Simulation summary

1. monoclinic Tl5GaCl6 [C2/m, #12]: r²SCAN+rVV10 average volume per atom 31 Å3/atom
2. tetragonal RbI2 [I4/mmm, #139]: r²SCAN+rVV10 average volume per atom 47 Å3/atom
3. monoclinic Cs4Np3Si4O17 [C2/m, #12]: DFT (r2SCAN) average volume per atom 18 Å3/atom
4. monoclinic PdCrTe4 [C2/m, #12]: r²SCAN+rVV10 average volume per atom 25 Å3/atom
5. C36H28CuN2O2 [P-1]: r²SCAN+rVV10 average volume per atom 9 Å3/atom
6. W2Mn3Co [R-3m]: DFT (r2SCAN) average volume per atom 13 Å3/atom
7. NbCoNi [Cmcm]: DFT (r2SCAN) average volume per atom 13 Å3/atom
8. tetragonal Ag2InTeSe4 [I-4m2, #119]: DFT (r2SCAN) average volume per atom 23 Å3/atom
9. tetragonal SrCa2LaRh [P4/mmm, #123]: DFT (r2SCAN) average volume per atom 37 Å3/atom
10. orthorhombic TbMn2 [Cmcm, #63]: DFT (r2SCAN) average volume per atom 20 Å3/atom [measured: TbMn2 (Fd-3m): volume 18.44 Å³/atom (diffraction)]
11. tetragonal Ag3Au12Sn [P4/mmm, #123]: DFT (r2SCAN) average volume per atom 18 Å3/atom
12. Ba8Ir2Au [C2/m]: DFT (r2SCAN) average volume per atom 48 Å3/atom
13. tetragonal Ra2UTiO6 [I4/mmm, #139]: r²SCAN+U average volume per atom 16 Å3/atom
14. tetragonal Sr5Au2Sn [I4/mcm, #140]: DFT (r2SCAN) average volume per atom 35 Å3/atom
15. MnRuPt6 [C2/m]: DFT (r2SCAN) average volume per atom 15 Å3/atom
16. Gd(IO3)3 [P21/c]: DFT (r2SCAN) average volume per atom 15 Å3/atom [measured: volume 15.49 Å³/atom (diffraction)]
17. tetragonal La2Rh4AuAs3 [P-4m2, #115]: DFT (r2SCAN) average volume per atom 19 Å3/atom
18. monoclinic Cu5Al2Te7 [C2, #5]: r²SCAN+rVV10 average volume per atom 26 Å3/atom
19. tetragonal La2VIr3Ge4 [P-4m2, #115]: DFT (r2SCAN) average volume per atom 19 Å3/atom
20. Li2CuN [Pnma]: DFT (r2SCAN) average volume per atom 11 Å3/atom
21. monoclinic C7H7AsO4 [P21/c, #14]: r²SCAN+rVV10 average volume per atom 10 Å3/atom
22. tetragonal Ba2MgPt4Ge3 [P-4m2, #115]: DFT (r2SCAN) average volume per atom 21 Å3/atom
23. monoclinic Li5TcO5 [C2/m, #12]: DFT (r2SCAN) average volume per atom 9 Å3/atom
24. trigonal Dy2GeBr2 [P-3m1, #164]: r²SCAN+rVV10 average volume per atom 28 Å3/atom
25. orthorhombic SrMnAl4 [Pmma, #51]: DFT (r2SCAN) average volume per atom 20 Å3/atom
26. monoclinic Rb2U3Se8 [C2/m, #12]: r²SCAN+rVV10 average volume per atom 36 Å3/atom
27. hexagonal Sc7Ni3 [P63mc, #186]: DFT (r2SCAN) average volume per atom 20 Å3/atom
28. triclinic C12H16FeN6O2S2 [P-1, #2]: r²SCAN+rVV10 average volume per atom 10 Å3/atom [measured: volume 11.20 Å³/atom (293 K, diffraction)]
29. monoclinic Y3ReO8 [P21/c, #14]: DFT (r2SCAN) average volume per atom 12 Å3/atom [measured: volume 12.09 Å³/atom (diffraction)]
30. orthorhombic Sc2Pt6Al15 [Cmcm, #63]: DFT (r2SCAN) average volume per atom 17 Å3/atom
31. tetragonal La4RhAu [P4/mcc, #124]: DFT (r2SCAN) average volume per atom 30 Å3/atom
32. tetragonal La2NiIn10 [I4/mmm, #139]: DFT (r2SCAN) average volume per atom 26 Å3/atom